SrMn4Sb5 [P-6m2]
functional: r²SCAN
E_f: -0.38 eV/atom

RaBaPo₂ [P3̄m1]
functional: r²SCAN
atomic volume: 49.2 A^3/atom

Li₅CCl [P4/mmm]
functional: r2SCAN+rVV10
E_f: -0.31 eV/atom

ScCuSi [P63mc]
functional: r²SCAN
atomic volume: 15.6 A^3/atom

InTeF₇ [P1̄]
functional: r2SCAN+rVV10
D_calc: 4.45 g/cc
energy above the convex hull of competing phases: 84 meV atom⁻¹
atomisation energy per atom: 3.70 eV/atom

PH₂Cl₂ [P1], spin-unpolarized
functional: r2SCAN+D4
theoretical smallest valence-to-conduction band separation at the same k-point: 3.64 eV

rubidium thallium aluminum fluoride (RbTlAlF₅) [Pmmm]
functional: r²SCAN
atomic volume: 18.1 A^3/atom

HgHf(BO₃)₂ [R3̄]
functional: r²SCAN
electronic part of the relative permittivity at the r²SCAN level: 3.96

arsenopyrite-type RhP₂ [P2₁/c]
functional: HSE06
theoretical bandgap: 0.87 eV
experimental value: optical gap = 1.0 eV (powder, 298 K, approximate, diffuse reflectance)

LiAuGeO4 [Imma]
functional: r²SCAN
D_calc: 6.90 g/cc
energy above the convex hull of competing phases: 105 meV atom⁻¹
atomisation energy per atom: 4.14 eV/atom

Sr₃Ga₂O₅(OH)₂·2H₂O [C2], spin-unpolarized
functional: r2SCAN+rVV10
E_f: -1.99 eV/atom

LaCoO3 [Pnma]
functional: r2SCAN+U
D_calc: 7.09 g/cc
experimental value: LaCoO3 (R-3c): density = 7280 kg/m³ (298 K, theoretical density from lattice constants)

ScNbBO [Pmmn]
functional: PBE
D_calc: 5.97 g/cc
energy above the convex hull of competing phases: 67 meV atom⁻¹
atomisation energy per atom: 6.93 eV/atom
electronic density of states at the Fermi level N(E_F): 0.32 per eV per atom

lithium silver aluminum phosphide (Li₂AgAlP₂) [P4̄m2]
functional: HSE06
theoretical bandgap: 1.64 eV

RbSbBrF₃ [P1̄]
functional: r²SCAN
atomic volume: 22.5 A^3/atom
experimental value: volume = 22.29 Å³/atom (diffraction)

CF₂ [Pnma]
functional: HSE06
theoretical smallest valence-to-conduction band separation at the same k-point: 6.93 eV

HoBi intermetallic [Fm3̄m]
functional: r²SCAN
D_calc: 10.05 g/cc
electronic density of states at the Fermi level N(E_F): 0.11 per eV per atom

VP₂O₇ [Ama2]
functional: PBE
net magnetic moment μ: 0.10 Bohr magnetons per atom

CsK2FeH6 [I4/mmm]
functional: r²SCAN
E_f: -0.17 eV/atom

TiIrZnAl intermetallic [F4̄3m]
functional: r²SCAN
net magnetic moment μ: 0.00 Bohr magnetons per atom

rubidium sodium molybdenum fluoride (Rb₂NaMoF₆) [Fm3̄m]
functional: PBEsol
net magnetic moment μ: 0.00 Bohr magnetons per atom

cesium lithium mercury sulfide (CsLiHgS₂) [I4̄m2]
functional: r²SCAN
D_calc: 5.16 g/cc
energy above the convex hull of competing phases: 18 meV atom⁻¹
atomisation energy per atom: 2.76 eV/atom

TlBiO2 [P21/m]
functional: PBEsol
E_f: -0.99 eV/atom

CaNi2PtO6 [C2]
functional: r²SCAN
D_calc: 6.11 g/cc
atomisation energy per atom: 4.82 eV/atom